ThCr2Si2-type Co2LaSi2 | DFT-PBEsol | density of states within about 0.2 eV of the Fermi level: 0.779 states/eV per atom | shear modulus (Hill average): 79.31 GPa | Young's modulus (Hill average): 198.2 GPa | elastic constant C11: 239.8 GPa | elastic constant C12: 84.32 GPa | elastic constant C13: 100.9 GPa
fluorite-type H2V | DFT (LDA) | density of states within about 0.2 eV of the Fermi level: 0.454 states/eV per atom | mean Fermi velocity: 3.539 10⁵ m/s
Ti2Cd in I4/mmm | vdW-DF-C09 | density of states within about 0.2 eV of the Fermi level: 0.636 states/eV per atom | mean Fermi velocity: 2.859 10⁵ m/s
C15 Zn2Zr | DFT-PBEsol | density of states within about 0.2 eV of the Fermi level: 1.234 states/eV per atom | Drude plasma energy (mean over directions): 3.998 eV | resistivity times mean free path, ρλ (mean over directions): 9.781 10⁻¹⁶ Ω m²
YGa2 in P6/mmm, +3.6% biaxial strain in the (0001) plane | AM05 | density of states within about 0.2 eV of the Fermi level: 0.414 states/eV per atom | mean Fermi velocity: 6.563 10⁵ m/s | mean in-plane stress, positive in tension: 2.043 GPa
WTi3 in P4/mmm | DFT-PBE | density of states within about 0.2 eV of the Fermi level: 1.753 states/eV per atom | mean Fermi velocity: 3.028 10⁵ m/s
Al in Fm-3m | DFT-r2SCAN | density of states within about 0.2 eV of the Fermi level: 0.367 states/eV per atom | mean Fermi velocity: 14.91 10⁵ m/s | Drude plasma energy (mean over directions): 12.33 eV | resistivity times mean free path, ρλ (mean over directions): 5.406 10⁻¹⁶ Ω m²; vs experiment: plasma energy = 15 eV, product of resistivity and mean free path = 7.6 10⁻¹⁶ Ω m² (single crystal, by Fuchs' model, residual resistivity against thickness)
C2NbSi in P3m1, trigonal | r²SCAN+D3(BJ)-ATM (remark: doubtful: the average over energy may be far from the value at the Fermi level itself, and can even change the other way) | density of states within about 0.2 eV of the Fermi level: 0.322 states/eV per atom
tetragonal C2La, uniaxially strained by +1% along [110] | DFT-PBEsol | density of states within about 0.2 eV of the Fermi level: 0.336 states/eV per atom | mean Fermi velocity: 7.325 10⁵ m/s | Drude plasma energy (mean over directions): 5.758 eV | resistivity times mean free path, ρλ (mean over directions): 12.30 10⁻¹⁶ Ω m² | energy relative to the unstrained cell: 0.813 meV/atom | uniaxial stress, positive in tension: 1.571 GPa
AgAlTi in I4mm, tetragonal, at the lattice parameters of TiCuAl | DFT-PBEsol | density of states within about 0.2 eV of the Fermi level: 0.524 states/eV per atom | mean Fermi velocity: 3.854 10⁵ m/s | Drude plasma energy (mean over directions): 4.168 eV | Drude plasma energy (in the basal plane): 4.184 eV | Drude plasma energy (along c): 4.133 eV | resistivity times mean free path, ρλ (mean over directions): 12.69 10⁻¹⁶ Ω m²
hcp Mg in P6_3/mmc, hexagonal, pressurized to 1 GPa | DFT-PBEsol (remark: doubtful) | density of states within about 0.2 eV of the Fermi level: 0.367 states/eV per atom
MoN3TaW in P3m1, trigonal | optB86b-vdW | density of states within about 0.2 eV of the Fermi level: 0.465 states/eV per atom
HfN2Ti in P-6m2, hexagonal, at the lattice parameters of HfZrN2 | DFT-r2SCAN | density of states within about 0.2 eV of the Fermi level: 0.315 states/eV per atom
C3V2Zr in I4/mmm, tetragonal, at the lattice parameters of ZrTa2C3 | DFT (LDA) | density of states within about 0.2 eV of the Fermi level: 0.676 states/eV per atom
ZrCd2Al in Fm-3m | AM05 | density of states within about 0.2 eV of the Fermi level: 0.916 states/eV per atom | mean Fermi velocity: 3.898 10⁵ m/s
CuIr3 in P-6m2, hexagonal | DFT-PBEsol | density of states within about 0.2 eV of the Fermi level: 1.086 states/eV per atom | mean Fermi velocity: 4.014 10⁵ m/s | shear modulus (Hill average): 136.2 GPa | Young's modulus (Hill average): 357.1 GPa | elastic constant C11: 575.6 GPa | elastic constant C12: 210.6 GPa